According to r2SCAN meta-GGA, substitutional palladium on the platinum site (Pd_Pt) (14-fold site) in Pt3Ni4Ge4 (P3m1) (site fraction 1/9) has a lattice parameter a of 3.953 Å, a length of lattice vector c of 11.49 Å, an average of the 14 shortest interatomic distances from the doping site of 2.733 Å and a ΔV_atom/V_atom of -0.129 %.
At the MS-PBEl level, substitutional titanium on the hafnium site (Ti_Hf) in ordered Hf0.5Zr0.5As0.5P0.5 (P-3m1) (site fraction 1/8) (remark: doubtful: it includes the strain energy of another functional's geometry) shows a substitution energy of 0.3 eV.
At the HSE06 hybrid DFT level, MgCu2SiS4 (Pmn2_1) shows a calculated largest energy gap near the Fermi level of 3.056 eV and a calculated gap between the highest occupied and lowest unoccupied levels of 3.056 eV. As measured, it has a band gap of 3.2 eV (powder, UV/Vis/NIR diffuse reflectance).
At the PBEsol+SOC level, substitutional manganese on the hafnium site (Mn_Hf) in cubic Hf3N4 (site fraction 1/12) (remark: doubtful: the moment doesn't fit the electron count, so bands are partly filled on this k-mesh) shows a total spin moment per cell of 3.455 Bohr magnetons, a maximum local spin moment of 3.294 Bohr magnetons and a largest orbital moment magnitude on any atom of 0.021 Bohr magnetons.
At the mBEEF level, a V3Ru(1 1 0) slab (Fm-3m) (8.4 Å thick film) shows a D(E) averaged from about 0.2 eV below to about 0.2 eV above E_F of 1.006 states/eV per atom.
At the r2SCAN meta-GGA level, a WSi2C3(0 1 0) slab (Imm2) (4.8 Å thick film) shows a calculated band gap of 0.0 eV.
At the r2SCAN meta-GGA level, Mn2Pd3Cu (P4/mmm) (remark: not the ground state) shows a V/N of 14 Å³/atom.
According to DFT-LDA, NaGeSbO5 (C2/c) has a calculated largest energy gap near the Fermi level of 2.282 eV and a calculated gap between the highest occupied and lowest unoccupied levels of 2.282 eV.
At the DFT (PBEsol) level, a ZrMnGe2(1 0 0) slab (P4/nmm) (11.2 Å thick film) shows a calculated band gap of 0.0 eV.
According to r2SCAN meta-GGA, a neutral Mg vacancy in Mg2GeO4 (Fddd) (28-atom cell) has an average outward displacement of the defect's nearest neighbors of 0.244 Å and a largest atomic shift in the host crystal of 0.489 Å.
At the DFT (PBEsol) level, a neutral carbon-site vacancy (V_C) in AgNCO (R-3) (24-atom host supercell, chemical potentials taken from the elemental phases) shows a formation enthalpy of 0.5 eV.
According to r2SCAN+D3(BJ), a neutral vanadium-site vacancy (v_V) (site 1 of 2) in V3GaN (Cmcm) (30-atom host supercell, chemical potentials taken from the elemental phases) has a formation enthalpy of 2.4 eV.
According to SOGGA11, H8CdCuO4Cl4 (P-1) has a calculated largest energy gap near the Fermi level of 3.091 eV and a calculated gap between the highest occupied and lowest unoccupied levels of 0.772 eV.
At the vdW-DF-cx level, substitutional bismuth on the silicon site (Bi_Si) (site 2 of 3) in VSiC2 (P3m1) (site fraction 1/12) (remark: doubtful: it includes the strain energy of another functional's geometry) shows a substitution energy of 3.8 eV.
At the DFT (PBEsol) level, Ru3Co3Ge2Si4 (Amm2) shows a D(E) averaged from about 0.4 eV below to about 0.4 eV above E_F of 0.554 states/eV per atom, a spin polarization ratio near the Fermi energy of 1.39 % and a maximum local spin moment of 0.694 Bohr magnetons.
At the PBEsol+D3(BJ) level, S substituting for O (site 3 of 4) in K6CuSi2O8 (P-1) (12.5% S) shows a calculated gap between the highest occupied and lowest unoccupied levels of 0.370 eV.